{"compound": "AcGa4", "space_group": "I4/mmm", "method": "r²SCAN", "density ρ [g/cm³]": 7.80, "E_coh per atom [eV/atom]": 3.53, "DOS(E_F) [per eV per atom]": 0.25}
{"compound": "SbF3", "space_group": "Ama2", "method": "PBE+D3", "mean atomic volume [Å3/atom]": 16.6, "measured": "volume 16.76 Å³/atom (diffraction)"}
{"compound": "NiPdO2", "space_group": "P63/mmc, hexagonal", "method": "r²SCAN", "ΔE_f [eV/atom]": -0.90}
{"compound": "K3Ni2Br4Cl3", "space_group": "Immm, orthorhombic", "method": "r2SCAN+rVV10", "mean atomic volume [Å3/atom]": 25.8}
{"compound": "PbLa2S4", "space_group": "I-42d, tetragonal", "method": "HSE06 with spin-orbit coupling", "calculated band gap E_g [eV]": 2.54}
{"compound": "Cs2PtH2", "space_group": "I4/mmm, tetragonal", "method": "r2SCAN+rVV10", "mean atomic volume [Å3/atom]": 25.1}
{"compound": "Cs2NaVF6", "space_group": "R-3m", "method": "r2SCAN+U", "remark": "the magnetic order is undecided", "net spin moment [μB per atom]": 0.20}
{"compound": "Ta2MoRh", "space_group": "Fm-3m, cubic", "method": "PBE", "elastic shear modulus [GPa]": 95, "modulus of elasticity in tension [GPa]": 250}
{"compound": "Ir2B3", "space_group": "R-3m, rhombohedral", "method": "r²SCAN", "net spin moment [μB per atom]": 0.00}
{"compound": "SrNiPt3B", "space_group": "P6/mmm, hexagonal", "method": "r²SCAN", "ΔE_f [eV/atom]": -0.62}
{"compound": "MnPdAs", "space_group": "P-62m, hexagonal", "method": "PBE", "net spin moment [μB per atom]": 0.00}
{"compound": "ThCl4", "space_group": "I422, tetragonal", "method": "HSE06", "calculated E_g^dir [eV]": 4.31}
{"compound": "Ba2Co2O5", "space_group": "Pba2, orthorhombic", "method": "r2SCAN+U", "mean atomic volume [Å3/atom]": 16.1}
{"compound": "Cr2B", "space_group": "I4/mcm, tetragonal", "method": "r²SCAN", "B_0 [GPa]": 314}
{"compound": "wurtz-stannite Ag2CdSiS4", "method": "HSE06", "calculated E_g^dir [eV]": 2.21, "density ρ [g/cm³]": 4.47, "decomposition energy ΔE_d (compound minus competing phases) [meV per atom]": -16, "measured": "band gap 2.56 eV (powder, diffuse reflectance)"}
{"compound": "CeOCl", "space_group": "P4/nmm, tetragonal", "method": "r2SCAN+U", "remark": "the magnetic order is undecided", "maximum local magnetic moment [μ_B]": 0.94, "magnetisation μ_0M [T]": 0.20, "energy of the lowest non-ferromagnetic order relative to the ferromagnetic state [meV per magnetic atom]": 0.0}
{"compound": "RbCoO2", "space_group": "P4/nmm, tetragonal", "method": "r2SCAN+U+rVV10", "calculated E_g^dir [eV]": 2.00}
{"compound": "BaSrF4", "space_group": "R-3m", "method": "vdW-DF3-opt2", "mean atomic volume [Å3/atom]": 17.9}
{"compound": "Al2Te3", "space_group": "Cc, monoclinic", "method": "HSE06", "calculated band gap E_g [eV]": 2.08, "measured": "Al2Te3 (phase not stated): band gap 2.5 eV"}
{"compound": "Mn2NiBi2", "space_group": "P63mc, hexagonal", "method": "r²SCAN", "net spin moment [μB per atom]": 1.63}
{"compound": "NaBaAs", "space_group": "Pnma, orthorhombic", "method": "r2SCAN, of the electrons alone, at long wavelengths", "refractive index n": 2.800, "linear birefringence": 0.033}
{"compound": "CuScS2", "space_group": "P3m1, trigonal", "method": "r²SCAN", "density ρ [g/cm³]": 3.96, "decomposition energy ΔE_d (compound minus competing phases) [meV per atom]": -30, "E_coh per atom [eV/atom]": 4.95}
{"compound": "CeNi3Te6", "space_group": "R-3", "method": "r²SCAN", "maximum local magnetic moment [μ_B]": 1.05, "magnetisation μ_0M [T]": 0.00, "absolute DOS spin polarization at E_F [%]": 0.0, "energy of the lowest non-ferromagnetic order relative to the ferromagnetic state [meV per magnetic atom]": -11}
{"compound": "PtTe2", "space_group": "P-3m1", "method": "r2SCAN+rVV10", "ΔE_f [eV/atom]": -0.43, "measured": "formation enthalpy -0.202 eV/atom (298 K)"}